DFT results

Task: estimate the PET-OMAD-S (machine-learned potential) result for Zr3Si3N8 in P-6, No. 174 (remark: without LO-TO splitting).
Answer: highest optical phonon frequency at Γ 942 1/cm

Q: What does DFT (PBE) give for BNbC2 in R3m (remark: without LO-TO splitting)?
A: The highest optical phonon frequency at Γ is 773 1/cm.

Q: What does DFT (PBEsol) give for InGe in Pm-3m, No. 221 (remark: without LO-TO splitting)?
A: The highest optical phonon frequency at Γ is 103 1/cm.

Experimentally, unstrained WSe2 (P63/mmc) has a highest zone-centre phonon of 310 cm⁻¹ (resonant Raman scattering).
Task: estimate the GFN1-xTB (tight binding) result for 2H-tungsten diselenide (under uniaxial strain of -1.6% in the [1-100] direction) (remark: without LO-TO splitting).
Answer: highest optical phonon frequency at Γ 313 1/cm

Q: What does PET-MAD-S 1.6 (machine-learned potential) give for Sc2TaBiN4 in P-6m2, No. 187 (remark: without LO-TO splitting)?
A: The highest optical phonon frequency at Γ is 666 1/cm.

Task: estimate the PET-MAD-S 1.6 (machine-learned potential) result for In3As2Sb in P3m1, No. 156 (remark: without LO-TO splitting).
Answer: highest optical phonon frequency at Γ 211 1/cm

Q: What does MACE-MPA-0 (machine-learned potential) give for Sc2Al2As3N in I4/mmm, No. 139 (remark: without LO-TO splitting)?
A: The highest optical phonon frequency at Γ is 613 1/cm.

Experiment gives unstrained Cu2O (cuprite, Pn-3m) a highest zone-centre phonon of 605 cm⁻¹ (single crystal, infrared reflectance with Kramers-Kronig transformation).
Q: What does DFT (PBEsol) give for Cu2O in Pn-3m (+3% uniaxial strain along [110]) (remark: without LO-TO splitting)?
A: The highest optical phonon frequency at Γ is 668 1/cm.